Relaxed structures from a DFT study of Ir on Ta's site in SrBi2Ta2O9 (Cmc21)

They can include metastable forms and reference structures, such as a clean host or a free molecule. Learned potentials proposed many of the starting structures, and made any amorphous part.

A periodic cell (Bi36IrO162Sr18Ta35, charge -2), relaxed in r2SCAN:
252
Lattice="12.5713 8.3291 0 12.5713 -8.3291 0 0 0 -16.6749" pbc="T T T"
Bi 7.518 -1.204 -16.3
Bi 17.6 -1.22 -16.298
Bi 20.119 1.567 -16.28
Bi 7.498 4.312 -16.298
Bi 17.59 4.35 -16.296
Bi 4.878 1.56 -16.136
O 10.448 -2.69 -15.524
O 14.689 -2.672 -15.517
O 2.177 0.022 -15.499
O 22.988 0.089 -15.533
O 14.686 2.846 -15.515
O 10.457 2.858 -15.52
O 10.877 -5.489 -15.392
O 14.332 -5.462 -15.406
O 10.881 0.055 -15.395
O 14.25 0.062 -15.398
O 10.882 5.613 -15.39
O 14.256 5.579 -15.405
O 6.285 -2.676 -15.102
O 18.832 -2.679 -15.119
O 6.249 0.089 -15.086
O 18.867 0.098 -15.105
O 6.266 2.862 -15.072
O 18.842 2.877 -15.102
O 12.569 -1.648 -14.077
O 8.627 -0.992 -14.099
O 16.514 -0.978 -14.111
O 4.011 1.791 -14.076
O 21.193 1.803 -14.117
O 12.567 3.912 -14.077
O 8.621 4.541 -14.1
O 16.516 4.55 -14.106
O 12.493 -7.211 -14.044
Ta 10.478 -6.936 -14.004
Ir 14.567 -6.922 -14.039
Sr 12.605 -4.182 -13.975
Ta 10.473 -1.377 -14.006
Ta 14.671 -1.372 -14.006
Sr 12.569 1.403 -13.984
Ta 10.472 4.183 -14.008
Ta 14.667 4.181 -14.011
Sr 12.611 6.965 -13.986
Bi 17.483 -4.444 -13.501
Bi 7.539 -4.338 -13.519
Bi 20.091 -1.601 -13.512
Bi 5.005 -1.546 -13.499
Bi 7.525 1.214 -13.518
Bi 17.6 1.213 -13.522
O 10.447 -2.857 -12.738
O 14.703 -2.813 -12.708
O 2.165 -0.076 -12.675
O 22.966 -0.092 -12.74
O 10.449 2.694 -12.742
O 14.686 2.694 -12.74
O 10.854 -5.604 -12.607
O 14.295 -5.544 -12.591
O 10.882 -0.056 -12.615
O 14.248 -0.038 -12.625
O 10.879 5.497 -12.618
O 14.267 5.49 -12.617
O 6.297 -2.863 -12.321
O 18.823 -2.871 -12.3
O 6.269 -0.096 -12.313
O 18.866 -0.094 -12.327
O 6.28 2.673 -12.307
O 18.843 2.685 -12.325
Sr 12.619 -6.947 -11.254
O 8.615 -4.545 -11.313
O 16.537 -4.548 -11.26
Ta 14.665 -4.217 -11.256
O 12.557 -3.912 -11.287
O 3.967 -1.806 -11.309
O 21.194 -1.803 -11.311
Ta 2.115 -1.351 -11.285
O 8.624 0.998 -11.324
O 16.515 0.998 -11.334
O 12.567 1.645 -11.296
O 12.557 7.184 -11.301
Ta 10.469 -4.179 -11.227
Sr 12.583 -1.404 -11.205
Ta 10.472 1.379 -11.23
Ta 14.67 1.378 -11.232
Sr 12.581 4.171 -11.2
Ta 10.47 6.931 -11.234
Bi 17.601 -1.232 -10.754
Bi 7.519 4.337 -10.764
Bi 7.54 -1.215 -10.741
Bi 5.008 1.557 -10.74
Bi 20.107 1.566 -10.742
Bi 17.588 4.356 -10.746
O 10.442 -2.694 -9.956
O 23.02 0.076 -9.96
O 10.448 2.854 -9.958
O 14.691 2.852 -9.959
O 14.67 -2.699 -9.946
O 2.106 0.054 -9.907
O 10.881 -5.501 -9.839
O 14.257 -5.501 -9.816
O 10.877 0.054 -9.839
O 14.261 0.054 -9.842
O 10.87 5.603 -9.835
O 14.268 5.602 -9.844
O 18.872 0.081 -9.552
O 6.303 -2.689 -9.542
O 18.835 -2.695 -9.537
O 6.268 0.086 -9.544
O 6.292 2.855 -9.542
O 18.839 2.864 -9.541
O 21.199 1.777 -8.553
O 12.565 -7.19 -8.512
Ta 10.48 -6.928 -8.457
Ta 14.665 -6.928 -8.451
O 12.563 -1.631 -8.515
Ta 10.471 -1.373 -8.451
Ta 14.674 -1.389 -8.468
O 8.622 -0.995 -8.547
O 16.521 -1.002 -8.545
O 3.943 1.776 -8.532
O 12.566 3.919 -8.521
Ta 10.466 4.183 -8.452
Ta 14.669 4.206 -8.474
O 8.618 4.551 -8.535
O 16.527 4.551 -8.541
Sr 12.577 -4.149 -8.434
Sr 12.577 1.403 -8.427
Sr 12.588 6.951 -8.45
Bi 7.537 -4.347 -7.966
Bi 17.596 -4.345 -7.973
Bi 5.029 -1.568 -7.962
Bi 20.11 -1.575 -7.965
Bi 7.533 1.215 -7.968
Bi 17.599 1.203 -7.969
O 10.449 -2.856 -7.18
O 14.683 -2.851 -7.171
O 23.024 -0.079 -7.181
O 10.453 2.696 -7.181
O 14.676 2.707 -7.186
O 10.875 -5.607 -7.059
O 2.11 -0.064 -7.149
O 10.873 -0.053 -7.058
O 14.265 -0.052 -7.067
O 10.879 5.499 -7.059
O 14.266 5.505 -7.06
O 14.254 -5.605 -7.049
O 6.301 -2.87 -6.768
O 18.837 -2.871 -6.766
O 6.268 -0.091 -6.769
O 18.873 -0.095 -6.768
O 6.297 2.686 -6.77
O 18.843 2.679 -6.766
O 8.625 -4.555 -5.768
O 16.517 -4.552 -5.771
O 3.948 -1.778 -5.768
O 21.198 -1.775 -5.774
O 8.62 1.005 -5.773
O 16.522 1.008 -5.778
Ta 10.474 -4.177 -5.671
Ta 14.67 -4.179 -5.672
O 12.567 -3.914 -5.742
Sr 12.579 -1.391 -5.653
Ta 10.468 1.379 -5.673
Ta 14.671 1.383 -5.685
O 12.566 1.634 -5.745
Sr 12.578 4.154 -5.654
Ta 10.475 6.931 -5.673
Ta 14.67 6.932 -5.669
O 12.57 7.184 -5.742
Sr 12.572 -6.953 -5.649
Bi 7.537 -1.203 -5.172
Bi 17.601 -1.212 -5.18
Bi 5.027 1.567 -5.182
Bi 20.114 1.565 -5.183
Bi 7.531 4.337 -5.181
Bi 17.601 4.343 -5.179
O 10.455 -2.697 -4.404
O 14.684 -2.699 -4.399
O 2.112 0.071 -4.388
O 23.028 0.082 -4.403
O 10.453 2.857 -4.403
O 14.679 2.854 -4.403
O 10.88 -5.497 -4.276
O 14.26 -5.5 -4.279
O 10.873 0.055 -4.282
O 14.267 0.057 -4.288
O 10.878 5.607 -4.279
O 14.262 5.603 -4.28
O 6.301 -2.685 -3.985
O 18.847 -2.674 -3.993
O 6.264 0.099 -3.987
O 18.87 0.1 -3.99
O 6.298 2.866 -3.991
O 18.846 2.87 -3.989
O 12.572 -7.191 -2.966
O 12.57 -1.631 -2.97
O 8.625 -1.015 -3
O 16.52 -0.995 -2.995
O 3.945 1.77 -3.002
O 21.204 1.776 -2.991
O 12.567 3.914 -2.966
O 16.522 4.535 -2.999
O 8.624 4.553 -2.993
Ta 10.481 -6.929 -2.885
Ta 14.669 -6.926 -2.885
Sr 12.58 -4.149 -2.866
Ta 10.47 -1.375 -2.893
Ta 14.672 -1.377 -2.891
Sr 12.574 1.398 -2.877
Ta 10.473 4.179 -2.891
Ta 14.669 4.186 -2.884
Sr 12.58 6.949 -2.859
Bi 17.583 -4.359 -2.37
Bi 7.542 -4.343 -2.399
Bi 5.022 -1.564 -2.389
Bi 20.113 -1.569 -2.398
Bi 7.507 1.233 -2.365
Bi 17.603 1.212 -2.397
O 10.461 -2.862 -1.628
O 14.686 -2.842 -1.623
O 2.114 -0.072 -1.614
O 23.025 -0.091 -1.631
O 10.447 2.693 -1.625
O 14.68 2.695 -1.624
O 10.892 -5.617 -1.489
O 14.269 -5.599 -1.506
O 10.873 -0.057 -1.498
O 14.259 -0.05 -1.505
O 10.881 5.494 -1.5
O 14.268 5.497 -1.504
O 6.299 -2.883 -1.207
O 18.835 -2.865 -1.209
O 6.278 -0.13 -1.217
O 18.87 -0.099 -1.209
O 6.291 2.694 -1.191
O 18.848 2.678 -1.209
O 8.63 -4.553 -0.218
O 16.534 -4.522 -0.225
O 12.575 -3.916 -0.18
O 3.959 -1.796 -0.228
O 21.201 -1.793 -0.229
O 8.621 1.005 -0.197
O 16.515 1.007 -0.218
O 12.566 1.639 -0.191
O 12.569 7.196 -0.176
Ta 10.478 -4.178 -0.107
Ta 14.67 -4.183 -0.091
Ta 2.111 -1.372 -0.082
Sr 12.576 -1.397 -0.089
Ta 10.47 1.378 -0.112
Ta 14.668 1.376 -0.113
Sr 12.577 4.16 -0.092
Ta 10.472 6.931 -0.109
Sr 12.614 -6.944 -0.044

A periodic cell (Bi36IrO162Sr18Ta35, atomic moments summing to 1.8 μB), relaxed in r2SCAN with forces of up to 0.10 eV/Å left:
252
Lattice="12.5713 8.3291 0 12.5713 -8.3291 0 0 0 -16.6749" pbc="T T T"
Bi 5.032 1.556 -16.352
Bi 7.535 -1.208 -16.292
Bi 17.577 -1.206 -16.297
Bi 20.075 1.564 -16.341
Bi 7.522 4.343 -16.283
Bi 17.586 4.354 -16.298
O 10.448 -2.706 -15.518
O 14.695 -2.688 -15.518
O 2.145 0.042 -15.489
O 23.059 0.083 -15.503
O 14.691 2.843 -15.514
O 10.45 2.856 -15.522
O 10.871 -5.514 -15.388
O 14.289 -5.488 -15.39
O 10.873 0.053 -15.401
O 14.256 0.056 -15.401
O 10.88 5.609 -15.395
O 14.259 5.584 -15.407
O 6.29 -2.68 -15.099
O 18.814 -2.694 -15.09
O 6.258 0.103 -15.109
O 18.857 0.094 -15.115
O 6.258 2.854 -15.099
O 18.834 2.87 -15.113
O 12.626 -7.199 -14.068
O 12.566 -1.637 -14.086
O 8.618 -1.006 -14.122
O 16.517 -0.998 -14.118
O 3.844 1.708 -14.052
O 21.169 1.737 -14.065
O 12.565 3.916 -14.081
O 8.618 4.551 -14.121
O 16.517 4.556 -14.114
Ir 14.587 -6.927 -14.035
Sr 12.579 -4.159 -13.987
Ta 10.47 -1.377 -14.013
Ta 14.666 -1.377 -14.013
Sr 12.569 1.4 -13.99
Ta 22.986 1.413 -14.012
Ta 10.47 4.177 -14.012
Ta 14.666 4.179 -14.015
Sr 12.585 6.944 -13.99
Bi 7.512 -4.319 -13.522
Bi 17.6 -4.308 -13.506
Bi 20.104 -1.553 -13.523
Bi 5.003 -1.549 -13.515
Bi 7.53 1.218 -13.526
Bi 17.594 1.214 -13.52
O 10.453 -2.856 -12.741
O 14.691 -2.83 -12.725
O 2.128 -0.067 -12.701
O 23.057 -0.07 -12.745
O 10.448 2.697 -12.742
O 14.688 2.698 -12.739
O 10.884 -5.613 -12.63
O 14.253 -5.586 -12.608
O 10.871 -0.057 -12.621
O 14.257 -0.044 -12.627
O 10.874 5.499 -12.624
O 14.264 5.491 -12.621
O 6.288 -2.863 -12.333
O 18.834 -2.874 -12.339
O 6.262 -0.088 -12.331
O 18.866 -0.092 -12.332
O 6.281 2.677 -12.339
O 18.826 2.692 -12.329
O 21.193 -1.769 -11.357
O 8.622 -4.555 -11.342
O 16.523 -4.542 -11.33
Ta 14.664 -4.201 -11.252
O 12.565 -3.924 -11.305
O 3.954 -1.785 -11.336
Ta 2.102 -1.37 -11.267
O 8.619 1.003 -11.334
O 16.515 0.995 -11.332
O 12.566 1.639 -11.302
O 12.568 7.177 -11.299
Sr 12.589 -6.953 -11.222
Ta 10.469 -4.178 -11.234
Sr 12.578 -1.403 -11.214
Ta 10.469 1.376 -11.233
Ta 14.664 1.375 -11.237
Sr 12.579 4.163 -11.21
Ta 10.474 6.931 -11.237
Bi 7.538 -1.201 -10.742
Bi 17.588 -1.201 -10.732
Bi 5.022 1.573 -10.741
Bi 20.106 1.577 -10.743
Bi 7.546 4.346 -10.726
Bi 17.587 4.353 -10.738
O 10.449 -2.701 -9.963
O 14.679 -2.709 -9.955
O 23.022 0.078 -9.964
O 14.688 2.849 -9.957
O 10.446 2.856 -9.963
O 2.112 0.056 -9.92
O 14.278 5.605 -9.85
O 10.874 -5.503 -9.849
O 14.268 -5.5 -9.829
O 10.873 0.053 -9.844
O 14.261 0.05 -9.847
O 10.867 5.609 -9.846
O 18.844 -2.674 -9.551
O 6.295 -2.675 -9.55
O 6.267 0.1 -9.548
O 18.863 0.103 -9.545
O 6.298 2.875 -9.549
O 18.837 2.877 -9.544
O 8.62 -0.997 -8.559
O 16.516 -1 -8.564
O 21.193 1.782 -8.561
O 8.62 4.552 -8.569
O 12.565 -7.182 -8.523
Ta 10.472 -6.927 -8.456
Ta 14.669 -6.927 -8.457
O 12.565 -1.632 -8.526
Ta 10.47 -1.374 -8.454
Ta 14.666 -1.385 -8.465
O 3.949 1.777 -8.548
O 12.564 3.926 -8.534
Ta 10.474 4.18 -8.455
Ta 14.668 4.195 -8.468
O 16.523 4.552 -8.547
Sr 12.575 -4.155 -8.437
Sr 12.576 1.402 -8.435
Sr 12.585 6.955 -8.447
Bi 7.54 -4.337 -7.964
Bi 17.596 -4.338 -7.96
Bi 5.028 -1.562 -7.962
Bi 20.11 -1.555 -7.959
Bi 7.539 1.214 -7.961
Bi 17.595 1.22 -7.959
O 10.45 -2.852 -7.181
O 14.683 -2.847 -7.172
O 2.113 -0.06 -7.153
O 23.023 -0.076 -7.182
O 10.452 2.701 -7.183
O 14.675 2.71 -7.18
O 10.87 -5.602 -7.065
O 14.261 -5.6 -7.06
O 10.871 -0.051 -7.065
O 14.268 -0.049 -7.071
O 10.873 5.501 -7.066
O 14.267 5.507 -7.067
O 6.298 -2.866 -6.767
O 18.84 -2.865 -6.768
O 6.27 -0.092 -6.766
O 18.867 -0.089 -6.767
O 6.296 2.686 -6.767
O 18.842 2.686 -6.768
O 8.62 -4.553 -5.769
O 16.518 -4.551 -5.772
O 3.946 -1.78 -5.773
O 21.194 -1.777 -5.775
O 8.621 1.003 -5.773
O 16.518 1.008 -5.773
Sr 12.572 -6.952 -5.656
Ta 10.47 -4.177 -5.673
Ta 14.667 -4.182 -5.676
O 12.565 -3.917 -5.741
Sr 12.576 -1.394 -5.656
Ta 10.47 1.377 -5.674
Ta 14.667 1.38 -5.681
O 12.566 1.631 -5.747
Sr 12.577 4.156 -5.655
Ta 10.473 6.93 -5.675
Ta 14.669 6.932 -5.673
O 12.567 7.184 -5.744
Bi 7.537 -1.212 -5.185
Bi 17.596 -1.208 -5.185
Bi 5.029 1.57 -5.179
Bi 20.113 1.568 -5.182
Bi 7.541 4.347 -5.184
Bi 17.595 4.342 -5.189
O 10.444 -2.697 -4.4
O 14.683 -2.704 -4.394
O 2.116 0.068 -4.387
O 23.022 0.077 -4.399
O 10.454 2.858 -4.403
O 14.681 2.852 -4.397
O 10.871 -5.499 -4.28
O 14.266 -5.505 -4.286
O 10.869 0.054 -4.281
O 14.268 0.051 -4.287
O 10.875 5.606 -4.283
O 14.264 5.601 -4.285
O 6.297 -2.687 -3.989
O 18.841 -2.678 -3.988
O 6.271 0.093 -3.987
O 18.867 0.095 -3.988
O 6.3 2.873 -3.983
O 18.839 2.872 -3.989
O 12.568 -7.188 -2.963
O 12.567 -1.634 -2.967
O 8.619 -0.996 -2.979
O 16.518 -1 -2.99
O 3.948 1.779 -2.984
O 21.193 1.781 -2.987
O 12.569 3.927 -2.958
O 8.621 4.558 -2.992
O 16.521 4.557 -2.995
Ta 10.47 -6.928 -2.892
Ta 14.669 -6.927 -2.892
Sr 12.573 -4.155 -2.875
Ta 10.471 -1.374 -2.895
Ta 14.667 -1.377 -2.894
Sr 12.575 1.402 -2.876
Ta 10.47 4.181 -2.894
Ta 14.668 4.186 -2.889
Sr 12.578 6.949 -2.869
Bi 7.535 -4.335 -2.416
Bi 17.592 -4.334 -2.412
Bi 5.013 -1.574 -2.401
Bi 20.111 -1.57 -2.401
Bi 7.538 1.203 -2.409
Bi 17.586 1.206 -2.419
O 10.461 -2.858 -1.618
O 14.686 -2.849 -1.612
O 2.115 -0.065 -1.608
O 23.021 -0.076 -1.613
O 10.449 2.698 -1.626
O 14.686 2.701 -1.619
O 10.881 -5.609 -1.497
O 14.262 -5.599 -1.51
O 10.876 -0.055 -1.503
O 14.259 -0.052 -1.508
O 10.87 5.504 -1.498
O 14.279 5.506 -1.501
O 6.295 -2.867 -1.213
O 18.842 -2.874 -1.21
O 6.244 -0.072 -1.195
O 18.866 -0.082 -1.206
O 6.28 2.67 -1.208
O 18.833 2.682 -1.22
O 8.623 -4.558 -0.215
O 16.519 -4.558 -0.231
O 12.574 -3.936 -0.164
O 3.952 -1.778 -0.222
O 21.193 -1.777 -0.189
O 8.619 1 -0.215
O 16.514 0.988 -0.217
O 12.567 1.636 -0.189
O 12.575 7.186 -0.182
Sr 12.584 -6.949 -0.092
Ta 10.465 -4.18 -0.118
Ta 14.671 -4.184 -0.108
Ta 2.1 -1.383 -0.094
Sr 12.573 -1.403 -0.094
Ta 10.47 1.376 -0.117
Ta 14.665 1.373 -0.115
Sr 12.577 4.156 -0.097
Ta 10.471 6.928 -0.111

A periodic cell (Bi36IrO162Sr18Ta35, charge -1, atomic moments summing to 0.9 μB), relaxed in r2SCAN:
252
Lattice="12.5713 8.3291 0 12.5713 -8.3291 0 0 0 -16.6749" pbc="T T T"
Bi 7.525 -1.204 -16.3
Bi 17.591 -1.215 -16.297
Bi 20.101 1.563 -16.303
Bi 7.499 4.317 -16.29
Bi 17.592 4.346 -16.301
Bi 4.927 1.554 -16.216
O 10.45 -2.698 -15.518
O 14.687 -2.689 -15.507
O 2.186 0.026 -15.503
O 23.016 0.086 -15.523
O 14.687 2.844 -15.513
O 10.454 2.857 -15.519
O 10.889 -5.5 -15.391
O 14.281 -5.491 -15.394
O 10.876 0.053 -15.397
O 14.254 0.057 -15.401
O 10.876 5.609 -15.394
O 14.26 5.578 -15.409
O 6.29 -2.681 -15.104
O 18.822 -2.686 -15.105
O 6.249 0.091 -15.091
O 18.864 0.094 -15.106
O 6.25 2.858 -15.076
O 18.843 2.871 -15.104
O 12.56 -7.2 -14.056
O 12.568 -1.639 -14.077
O 8.622 -0.993 -14.102
O 16.515 -0.986 -14.111
O 3.93 1.801 -14.11
O 21.192 1.78 -14.103
O 12.567 3.916 -14.078
O 8.617 4.542 -14.102
O 16.518 4.551 -14.109
Ta 10.459 -6.923 -14.009
Ir 14.589 -6.923 -14.04
Sr 12.591 -4.164 -13.971
Ta 10.47 -1.374 -14.005
Ta 14.668 -1.369 -14.004
Sr 12.568 1.403 -13.987
Ta 10.469 4.181 -14.008
Ta 14.668 4.182 -14.013
Sr 12.594 6.955 -13.998
Bi 17.529 -4.379 -13.492
Bi 7.53 -4.33 -13.517
Bi 5.012 -1.554 -13.517
Bi 20.094 -1.585 -13.518
Bi 7.526 1.215 -13.518
Bi 17.598 1.214 -13.519
O 10.448 -2.854 -12.738
O 14.699 -2.811 -12.706
O 2.143 -0.051 -12.704
O 23.016 -0.08 -12.747
O 10.45 2.696 -12.742
O 14.684 2.701 -12.737
O 10.862 -5.602 -12.616
O 14.285 -5.547 -12.596
O 10.877 -0.054 -12.616
O 14.252 -0.035 -12.626
O 10.877 5.501 -12.622
O 14.267 5.5 -12.625
O 6.294 -2.861 -12.326
O 18.826 -2.873 -12.312
O 6.262 -0.09 -12.321
O 18.866 -0.093 -12.327
O 6.277 2.677 -12.315
O 18.838 2.689 -12.324
O 8.617 -4.546 -11.323
O 16.538 -4.53 -11.273
Ta 14.669 -4.209 -11.253
O 12.559 -3.913 -11.29
O 3.953 -1.777 -11.329
O 21.196 -1.781 -11.331
Ta 2.104 -1.359 -11.273
O 8.621 1.004 -11.33
O 16.515 1.001 -11.333
O 12.566 1.643 -11.297
O 12.569 7.192 -11.314
Sr 12.607 -6.939 -11.243
Ta 10.469 -4.175 -11.227
Sr 12.58 -1.401 -11.205
Ta 10.471 1.38 -11.229
Ta 14.668 1.38 -11.231
Sr 12.58 4.168 -11.209
Ta 10.472 6.934 -11.235
Bi 7.538 -1.206 -10.741
Bi 17.596 -1.218 -10.742
Bi 5.012 1.565 -10.732
Bi 20.107 1.571 -10.739
Bi 7.528 4.341 -10.748
Bi 17.591 4.354 -10.741
O 10.442 -2.693 -9.956
O 23.025 0.079 -9.963
O 10.449 2.858 -9.96
O 14.689 2.858 -9.96
O 14.669 -2.7 -9.946
O 2.108 0.063 -9.92
O 14.274 5.615 -9.854
O 10.877 -5.5 -9.841
O 14.264 -5.497 -9.819
O 10.873 0.057 -9.839
O 14.263 0.057 -9.842
O 10.876 5.61 -9.843
O 6.3 -2.68 -9.546
O 18.84 -2.684 -9.541
O 6.268 0.095 -9.544
O 18.869 0.092 -9.547
O 6.297 2.865 -9.541
O 18.837 2.873 -9.544
O 21.197 1.779 -8.555
O 12.567 -7.184 -8.515
Ta 10.477 -6.926 -8.456
Ta 14.666 -6.924 -8.451
O 12.562 -1.628 -8.517
Ta 14.67 -1.386 -8.465
O 8.62 -0.993 -8.549
O 16.519 -1 -8.548
O 3.946 1.778 -8.537
O 12.569 3.926 -8.529
Ta 10.471 4.184 -8.454
Ta 14.668 4.2 -8.468
O 8.623 4.558 -8.549
O 16.523 4.557 -8.548
Sr 12.576 -4.149 -8.434
Ta 10.469 -1.371 -8.45
Sr 12.575 1.403 -8.428
Sr 12.584 6.957 -8.443
Bi 7.539 -4.341 -7.962
Bi 17.596 -4.34 -7.965
Bi 5.028 -1.563 -7.961
Bi 20.111 -1.565 -7.961
Bi 7.537 1.216 -7.962
Bi 17.596 1.209 -7.963
O 10.448 -2.853 -7.178
O 14.682 -2.848 -7.167
O 2.111 -0.065 -7.156
O 23.024 -0.078 -7.181
O 10.455 2.701 -7.181
O 14.68 2.71 -7.184
O 10.873 -5.605 -7.06
O 14.259 -5.603 -7.05
O 10.871 -0.05 -7.058
O 14.264 -0.049 -7.066
O 10.878 5.502 -7.062
O 14.265 5.508 -7.064
O 6.3 -2.867 -6.768
O 18.839 -2.867 -6.764
O 6.269 -0.089 -6.766
O 18.87 -0.092 -6.765
O 6.298 2.688 -6.765
O 18.843 2.682 -6.766
O 8.623 -4.554 -5.768
O 16.518 -4.55 -5.768
O 3.948 -1.777 -5.769
O 21.196 -1.776 -5.772
O 8.621 1.007 -5.771
O 16.52 1.007 -5.774
Ta 10.472 -4.176 -5.671
Ta 14.669 -4.179 -5.671
O 12.567 -3.916 -5.74
Sr 12.576 -1.393 -5.652
Ta 10.469 1.379 -5.672
Ta 14.669 1.381 -5.681
O 12.567 1.634 -5.743
Sr 12.576 4.156 -5.651
Ta 10.473 6.931 -5.673
Ta 14.67 6.932 -5.67
O 12.569 7.185 -5.741
Sr 12.571 -6.951 -5.649
Bi 7.539 -1.205 -5.176
Bi 17.599 -1.211 -5.181
Bi 5.028 1.566 -5.182
Bi 20.113 1.565 -5.183
Bi 7.534 4.341 -5.179
Bi 17.6 4.343 -5.181
O 10.453 -2.699 -4.399
O 14.683 -2.704 -4.39
O 2.114 0.072 -4.39
O 23.026 0.08 -4.401
O 10.453 2.857 -4.401
O 14.679 2.853 -4.401
O 10.876 -5.498 -4.277
O 14.262 -5.502 -4.279
O 10.874 0.054 -4.28
O 14.269 0.053 -4.284
O 10.875 5.607 -4.28
O 14.264 5.603 -4.282
O 6.303 -2.686 -3.986
O 18.84 -2.681 -3.986
O 6.268 0.099 -3.987
O 18.869 0.096 -3.988
O 6.294 2.871 -3.984
O 18.844 2.87 -3.987
O 12.571 -7.19 -2.963
O 12.571 -1.634 -2.964
O 8.624 -1.01 -2.992
O 16.519 -0.999 -2.989
O 3.947 1.772 -2.994
O 21.199 1.775 -2.988
O 12.567 3.919 -2.962
O 16.522 4.54 -2.997
O 8.621 4.553 -2.99
Ta 10.476 -6.928 -2.888
Ta 14.669 -6.927 -2.887
Sr 12.575 -4.153 -2.869
Ta 10.47 -1.374 -2.892
Ta 14.67 -1.377 -2.889
Sr 12.573 1.4 -2.874
Ta 10.471 4.179 -2.891
Ta 14.67 4.186 -2.885
Sr 12.578 6.948 -2.862
Bi 17.589 -4.357 -2.386
Bi 7.541 -4.341 -2.407
Bi 5.023 -1.569 -2.393
Bi 20.11 -1.572 -2.396
Bi 7.517 1.223 -2.377
Bi 17.597 1.209 -2.404
O 10.462 -2.861 -1.62
O 14.691 -2.85 -1.609
O 2.112 -0.073 -1.615
O 23.025 -0.085 -1.624
O 10.447 2.694 -1.624
O 14.681 2.696 -1.623
O 10.886 -5.614 -1.492
O 14.266 -5.601 -1.505
O 10.873 -0.057 -1.498
O 14.259 -0.054 -1.502
O 10.876 5.497 -1.5
O 14.271 5.499 -1.504
O 6.302 -2.881 -1.208
O 18.833 -2.87 -1.204
O 6.271 -0.117 -1.212
O 18.868 -0.095 -1.207
O 6.284 2.684 -1.191
O 18.845 2.678 -1.212
O 8.629 -4.56 -0.209
O 16.516 -4.553 -0.198
O 12.576 -3.923 -0.174
O 3.959 -1.796 -0.23
O 21.197 -1.787 -0.216
O 8.619 1.004 -0.201
O 16.516 1.003 -0.217
O 12.566 1.637 -0.188
O 12.571 7.188 -0.176
Sr 12.596 -6.955 -0.072
Ta 10.473 -4.178 -0.109
Ta 14.663 -4.182 -0.096
Ta 2.112 -1.378 -0.087
Sr 12.571 -1.397 -0.087
Ta 10.469 1.378 -0.112
Ta 14.667 1.376 -0.113
Sr 12.575 4.16 -0.093
Ta 10.471 6.929 -0.11
